Task: estimate the r2SCAN result for V₃Zn₆Al₂Ga (C2/m, #12) (6 GPa).
Answer: volume 13.2 Å³ per atom

Q: What does DD-r²SCANH give for NS₂O (P1̄, #2) (6 GPa)?
A: The theoretical smallest direct gap is 3.515 eV.

Q: What does HSE06 give for Si₄C₃Ge (I4̄2m, #121) (remark: doubtful: it includes the strain energy of another functional's geometry)?
A: The formation energy is 0.11 eV per atom.

Task: estimate the PET-OMat-S (machine-learned potential) result for β-silicon nitride (+0.5% isotropic strain within the (0001) plane).
Answer: volume 10.7 Å³ per atom
Experiment gives unstrained Si3N4 (P63/m) a volume of 10.40 Å³/atom (295 K, diffraction).

Task: estimate the PBEsol result for Y2ZnTiO6 (R-3).
Answer: elastic constant C13 58.48 GPa, elastic constant C33 154.8 GPa, elastic constant C44 44.79 GPa, Poisson's ratio (Hill average) 0.323, longitudinal speed of sound in a polycrystal 5.921 km/s and transverse speed of sound in a polycrystal 3.026 km/s

Q: What does PET-OMat-S (machine-learned potential) give for VMoIrRh (Pmmm, #47)?
A: The lowest optical phonon at the zone centre (negative if imaginary) is 92.66 cm⁻¹.

Task: estimate the PBEsol result for Ag₄Au₂TaNbSe₇S (Pm, #6).
Answer: longitudinal speed of sound in a polycrystal 2.758 km/s, transverse speed of sound in a polycrystal 1.496 km/s and elastic Debye temperature 164.5 K

Task: estimate the r2SCAN result for Y₃Pt₂Zn (P4/mmm, #123).
Answer: lowest optical phonon at the zone centre (negative if imaginary) 59.67 cm⁻¹

Q: What does vdW-DF2 give for AgSbO₂ (C2/c, #15)?
A: The theoretical smallest direct gap is 1.629 eV.

Q: What does r2SCAN give for ordered GaP₀.₈As₀.₂ (R3m, #160)?
A: The lowest optical phonon at the zone centre (negative if imaginary) is 54.58 cm⁻¹.

Q: What does PBEsol give for HgP₂ (C2/m, #12) (remark: doubtful)?
A: The volume is 20.6 Å³ per atom.

Q: What does rVV10 give for BiSeCl (bismuth selenochloride) (P6₃mc, #186) (with the lattice vectors of BiSeBr)?
A: The lowest optical phonon at the zone centre (negative if imaginary) is 14.68 cm⁻¹.

Task: estimate the PBEsol result for LiTiRhPb (F4̄3m, #216).
Answer: static dielectric constant 36.0

Q: What does PBEsol give for K₃LuV₂O₈ (P3̄m1, #164) (remark: without LO-TO splitting)?
A: The highest zone-center phonon frequency is 955 cm⁻¹.

Task: estimate the vdW-DF2 result for Mg₂ZnO₃ (P4/nmm, #129) (-1.5% [100] uniaxial strain).
Answer: volume 10.1 Å³ per atom

Task: estimate the r2SCAN result for ordered InAs₀.₂₅Sb₀.₇₅ (Pmm2, #25) (-2% isotropic strain within the (001) plane).
Answer: longest distance from Sb to its first shell of neighbours 2.831 Å and strain normal to the (001) plane 2.102 %

Task: estimate the PBEsol result for GaAl₅N₆ (P31m, #157).
Answer: mean electron effective mass 0.29 electron masses

Q: What does r2SCAN give for Pb4SnTe5 (I4/mmm)?
A: The hole mass (harmonic mean over directions) is 0.133 m_e.

Task: estimate the r2SCAN result for K₂GaF₅ (P4/mmm, #123).
Answer: mean electron effective mass 0.59 electron masses

Task: estimate the DD-PBE0 result for Ga3AlN4 (Amm2).
Answer: theoretical band gap 3.64 eV
Experiment gives Al0.25Ga0.75N (alloy) an optical gap of 4.2 eV (film, nanostructure, 10 K, approximate absorption edge, waveguide layer in GaN quantum dot heterostructure, photoluminescence excitation).

Task: estimate the SevenNet-l3i5 (machine-learned potential) result for GeHfO₄ (C222₁, #20).
Answer: lowest optical phonon at the zone centre (negative if imaginary) -40.43 cm⁻¹

Task: estimate the PET-OMat-S+D3(BJ) (machine-learned potential) result for ordered In₀.₅Ga₀.₅Te (P3m1, #156).
Answer: formation energy -0.28 eV per atom

Q: What does PET-OMat-S (machine-learned potential) give for Na₂CaSnSTe₃ (Cm, #8)?
A: The volume is 38.2 Å³ per atom.

Q: What does mBEEF give for HfSn₃Zr₄C₂ (Fmmm, #69)?
A: The density of states within about 0.2 eV of the Fermi level is 0.772 states/eV per atom.